Computed values

1. delafossite YCuO2 (R-3m), Bi substituting for Cu, 1 in 13: MGGAC net spin magnetization integrated over the cell 2.01 μ_B, maximum site-projected spin moment 0.605 μ_B
2. SrPd2As4 (I4/mmm): DFT-r2SCAN single-crystal elastic constant C33 113.8 GPa, single-crystal elastic constant C44 9.13 GPa, Voigt-Reuss-Hill Poisson ratio ν_VRH 0.399, isotropic aggregate VP 4.026 km/s, transverse wave speed cT in a polycrystalline solid 1.653 km/s, θD from elastic constants 195.5 K
3. MgCu2SiS4 (Pmn2_1), Sb-on-S substitution (site 2 of 3), 1/16 substitution: HISS computed widest DOS gap near the Fermi level EF 1.582 eV, computed energy gap between occupied and unoccupied states 1.074 eV, net spin magnetization integrated over the cell 1 μ_B, maximum site-projected spin moment 0.238 μ_B; vs experimental value: undoped MgCu2SiS4 (Pmn21): band gap = 3.2 eV (powder, UV/Vis/NIR diffuse reflectance)
4. Mg6Ga5Al (Immm), neutral Ga vacancy defect (site 1 of 3), simulation box of 36 atoms: DFT-PBEsol mean density of states in a window of roughly ±0.4 eV centred on EF 0.366 states/eV per atom